| crystal | space group | system | theory | computed direct band gap [eV] | expt. |
|---|---|---|---|---|---|
| rhombohedral ordered Sc0.5In0.5N | R-3m | 4 GPa | r²SCAN | 3.182 | - |
| columbite TiO2 | - | - | RPBE | 2.712 | TiO2 (anatase, I41/amd): smallest direct gap 3.5 eV |
| tetragonal TlPbI2Br | P4/mmm | 1.5 GPa | PBE0@PBE | 2.065 | - |
| rhombohedral ordered Ge0.25Si0.75 | R3m | (0001)-plane biaxial strain: +1.2% | GGA-PBEsol | 0.788 | - |
| cubic CO2 | Fd-3m | - | HSE06@PBE | 5.889 | - |
| Sr2TiSnO6 | P4/mmm | - | r2SCAN+rVV10 | 2.669 | - |
| monoclinic ordered Hf0.25Ti0.75O2 | P2/m | (001)-plane biaxial strain: -1.2% | RPBE | 2.000 | - |
| tetragonal LiBO2 | I-42d | uniaxial ε_[001] = -1.5%, ε⊥ = 0 | HSE06@PBE | 9.300 | unstrained LiBO2 (P21/c): optical gap 7.56 eV (vacuum-UV transmission cutoff) |